Crystal, Space group, measured, Theory, Result
tetragonal TlLi5S4, P-4m2, -, "a learned potential, which relaxed it where DFT didn't", "MLIP equilibrium volume V0 18.12 Å³ per atom; E_form (relaxed and evaluated with an ML potential) -1.158 eV per atom; E_hull (ML potential only, no DFT relaxation) 80 meV/atom"
monoclinic Al4Zn2Cu2Te9, C2, -, r²SCAN+rVV10, volume 28.6 Å³ per atom
hexagonal CsNO3, P63mc, CsNO3 (P31): bulk modulus = 19.2 GPa, r²SCAN+rVV10, bulk modulus K 16 GPa
triclinic W2FeLi2O8, P-1, -, r²SCAN+U, volume 10.6 Å³ per atom
monoclinic PaOF3, Cc, -, r²SCAN, optical dielectric constant calculated with r2SCAN 3.88
monoclinic Cr5CsSe8, C2/m, -, r²SCAN, lightest principal electron mass 0.74 mₑ; m*e along the heaviest axis 6.50 mₑ; electron DOS mass 1.75 mₑ; splitting between the lowest and next conduction bands at the conduction band minimum 0.28 eV; minimum interband spacing to the next-higher band over near-edge electron states 0.18 eV; lowest hole effective mass in any crystal direction 0.71 mₑ
CsGaH4, Pnma, -, r²SCAN, magnetization M 0.00 μ_B/atom
monoclinic In4Sr, C2/m, -, r²SCAN, formation energy per atom -0.41 eV per atom
hexagonal Ga2Er, P6/mmm, -, PBE, bulk modulus K 75 GPa
hexagonal Co4GdB, P6/mmm, -, r²SCAN, mass density 8.99 g/cm^3; decomposition energy ΔEd (compound minus competing phases) 49 meV/atom; E_coh 5.04 eV per atom; density of states at the Fermi level 0.99 per eV per atom
triclinic AlInSi2Se6, P1, -, r²SCAN+rVV10, mass density 4.30 g/cm^3; decomposition energy ΔEd (compound minus competing phases) 48 meV/atom; E_coh 3.85 eV per atom
monoclinic Al2Ba3P4, C2/c, -, r²SCAN+rVV10, formation energy per atom -1.18 eV per atom
CeNCl, P4/nmm, -, r²SCAN, "theoretical smallest direct band-gap energy Eg,dir 1.58 eV"
tetragonal BiInK2, I41cd, -, r²SCAN, mass density 4.20 g/cm^3; E_coh 1.98 eV per atom
trigonal LiNaGeF6, P312, -, r²SCANh, "theoretical smallest direct band-gap energy Eg,dir 8.78 eV; mass density 3.40 g/cm^3; decomposition energy ΔEd (compound minus competing phases) -1 meV/atom"
CaCu3O4, Pm-3n, -, r²SCAN, formation energy per atom -1.40 eV per atom
monoclinic IrY3I3, P21/m, -, r²SCAN, mass density 6.03 g/cm^3; decomposition energy ΔEd (compound minus competing phases) -12 meV/atom; E_coh 4.65 eV per atom; density of states at the Fermi level 0.39 per eV per atom
YbAs2, Cmcm, -, r²SCAN, volume 21.0 Å³ per atom
rhombohedral Al7Se10, R32, -, HSE06, volume 26.2 Å³ per atom
orthorhombic Pt2CoCaSi2, Cmmm, -, r²SCAN, magnetization M 0.00 μ_B/atom
LaIr2SnSi, P4/nmm, -, PBE, formation energy per atom -0.74 eV per atom
rhombohedral TaTlN2, R-3m, -, r²SCAN+rVV10, volume 14.4 Å³ per atom
tetragonal YPO4, -, volume = 11.90 Å³/atom (diffraction), HSE06, volume 12.0 Å³ per atom
trigonal Zn2CaP2, P-3m1, -, r²SCAN, optical dielectric constant calculated with r2SCAN 9.66